formula, space group, system, method, result, lab value
SnP2O7 (tin(IV) pyrophosphate), P212121, -, "a calculation of effective masses (r2SCAN on HSE06's structure, without spin-orbit coupling)", electron DOS mass 0.53 m0; density of states effective mass of holes m_dh 5.94 m0; average effective mass of holes 5.85 m0; minimum energy separation to the next conduction band for states near the CBM 1.32 eV; minimum directional electron effective mass 0.51 m0; m*_e along the heaviest axis 0.57 m0, -
zinc-blende beryllium selenide, -, -, "G0W0@r2SCAN, before the exciton", calculated fundamental gap from G0W0 without electron–hole interaction 4.28 eV, -
TiNBr, P4/nmm, "wavelength: 850, thickness: 1500, diameter: 30, bias: 3, gap: HSE06, bands: hse06", "HSE06, with r2SCAN's spin-orbit correction", calculated photodiode E_g 1.42 eV, -
Cd3Sb2O8, C2/m, -, DFT-r2SCAN, volume per atom 13.7 Å3/atom, -
La3Cu9Zn2, Immm, -, DFT-r2SCAN, K_0 87 GPa, -
AlN, P63mc, -, "HSE06, on the structure from r2SCAN", electronic contribution to the relative permittivity at the HSE06 level 3.47, "AlN (zinc blende, F-43m): electronic permittivity 4.2"
Zr5Mo(20-1) slab, C2/m, -, DFT-r2SCAN, surface energy 1.71 J/m^2, -
HfSnS3, Cmc21, -, r2SCAN+rVV10, volume per atom 22.9 Å3/atom, HfSnS3 (Pnma): volume 23.42 Å³/atom (diffraction)
Ga(SeO4)F, Pnma, -, DFT-HSE06, calculated direct band gap 4.90 eV; density 4.29 g/cm3, -
Hf2CSe, P63/mmc, -, DFT-r2SCAN, formation enthalpy -1.31 eV per atom, -
Zn3BeSe4, P-43m, temperature: 300, Boltzmann equation in r2SCAN, "isotropic average of the lattice thermal conductivity at 300 K at the r2SCAN level 15.8 W/mK; r2SCAN BTE phonon thermal conductivity κ_ph in the direction of poorest heat conduction at 300 K 15.83 W/mK; ratio of maximum to minimum directional lattice thermal conductivity at 300 K from the Boltzmann transport equation with the r2SCAN functional 1.00; ⟨Γ/ω⟩ (phonon BTE, r2SCAN, 300 K) 0.65 %; relative coherence contribution to the lattice thermal conductivity at 300 K (BTE, r2SCAN) 0.97 %", -
monoclinic gadolinium oxide, -, -, derived from displacements and Berry phases for the dielectric response (r2SCAN), mean wavenumber of the polar vibrational modes 120 cm-1, -